DFT results

Na2PbHfSi2O8 [P-3m1]; HSE06; calculated Eg (direct) 5.42 eV; ρ 5.73 g/cm3; decomposition energy (negative if stable) 62 meV/atom
La2UO6 [C2/m]; r²SCAN; B0 149 GPa
PaAuZn [P6_3/mmc]; r²SCAN (remark: the magnetic order is undecided); maximum local moment m_max 0.98 μ_B; volume magnetization μ0M 0.25 T; Fermi-level spin polarization magnitude 39 %; energy of the lowest non-ferromagnetic order relative to the ferromagnetic state 1 meV per magnetic atom
Ti3Mn [Pm-3n]; PBEsol; mean atomic volume 14.8 Å^3/atom
Rb2CoPdCl6 [P4/mmm]; r2SCAN+U+rVV10; mean atomic volume 23.9 Å^3/atom
PbSe (lead monoselenide) [Cmcm]; r2SCAN+rVV10; ρ 8.36 g/cm3; decomposition energy (negative if stable) 35 meV/atom; cohesive energy Ec 3.54 eV/atom; vs experiment: PbSe (Fm-3m): cohesive energy = 523 kJ/mol (heats of formation); PbSe (cubic, Fm-3m): density = 8.15 g/cm³
NiCdSb2 [P-3m1], no spin; r²SCAN; mean atomic volume 22.1 Å^3/atom
Ba2ZnB6O12 [P-1]; G0W0 from r2SCAN; calculated difference between the direct and fundamental G0W0 band gaps without excitonic effects 0.32 eV
BeCN2 [R3m]; HSE06; calculated electronic band gap 4.29 eV
KMnZnSb2 [I-4m2]; r²SCAN; formation energy per atom -0.38 eV/atom
V4O7 (tetravanadium heptoxide) [I-4]; PBE; ρ 3.48 g/cm3; decomposition energy (negative if stable) 220 meV/atom; cohesive energy Ec 6.06 eV/atom; total DOS at the Fermi energy 0.33 per eV per atom; vs experiment: V4O7 (triclinic, P-1): cohesive energy = 6.0567 eV per atom (0 K)
Zn3Al2Se6 [R3]; r²SCAN; B0 46 GPa
Rb3Cu8S6 [C2/m]; r²SCAN; formation energy per atom -0.61 eV/atom
ZnFeSi2O6 [C2/c]; r2SCAN+U; mean atomic volume 11.3 Å^3/atom
Ta2NiP [Pmn21]; r²SCAN; ρ 13.13 g/cm3; decomposition energy (negative if stable) 24 meV/atom; cohesive energy Ec 6.72 eV/atom; total DOS at the Fermi energy 0.41 per eV per atom
Heusler Ni2MnSb; PBE; mean atomic volume 13.9 Å^3/atom; vs experiment: volume = 13.50 Å³/atom (diffraction)
Cu2FeF9 [P-3m1]; r2SCAN+U; net magnetization 0.00 μ_B/atom
CsCu(BF4)F2 [Cmcm]; r²SCAN; mean atomic volume 16.5 Å^3/atom
BPS4 (boron thiophosphate) [I-4]; r2SCAN+rVV10; formation energy per atom -0.36 eV/atom
Be6Nb2VN9 [Cm]; r²SCAN; ρ 4.18 g/cm3; decomposition energy (negative if stable) 63 meV/atom; cohesive energy Ec 5.72 eV/atom
ZnCo2MnO4 [R-3m]; r2SCAN+U+rVV10; net magnetization 0.00 μ_B/atom
W2Mn3B5 [Amm2]; r²SCAN; maximum local moment m_max 2.75 μ_B; volume magnetization μ0M 0.93 T; Fermi-level spin polarization magnitude 2 %; energy of the lowest non-ferromagnetic order relative to the ferromagnetic state 37.4 meV per magnetic atom
Mn2NCl [Pna2_1]; r2SCAN+rVV10; ρ 3.92 g/cm3; decomposition energy (negative if stable) 181 meV/atom; cohesive energy Ec 4.10 eV/atom
Ag2BaSe2 [I4/mmm]; r²SCAN; formation energy per atom -1.03 eV/atom
zinc-blende indium monophosphide [F-43m]; r²SCAN; modulus of rigidity (G) 34 GPa; Young's modulus of elasticity 88 GPa; vs experiment: shear modulus = 36.5 GPa (zincblende, isotropic polycrystal average), Young's modulus = 92 GPa (zincblende, single crystal, 300 K, any direction within (111) plane, derived from measured elastic constants, ultrasound velocity)
La2FeAlO6 [R-3]; r²SCAN; net magnetization 0.00 μ_B/atom
CNI [R3m]; HSE06+D3; mean atomic volume 25.1 Å^3/atom
Cd3GaSb3 [P2_1/c]; r2SCAN+rVV10; mean atomic volume 28.4 Å^3/atom
RbNaFe2O4 [P2_1]; PBE; formation energy per atom -1.49 eV/atom
SrIrGe2As [I4mm]; r²SCAN; mean atomic volume 20.4 Å^3/atom
FeAl2O4 (ferrous aluminate) [I4_1/amd]; HSE06; calculated Eg (direct) 3.75 eV
Te4Se5 [P3m1]; r2SCAN+rVV10; ρ 5.88 g/cm3; decomposition energy (negative if stable) 29 meV/atom; cohesive energy Ec 2.58 eV/atom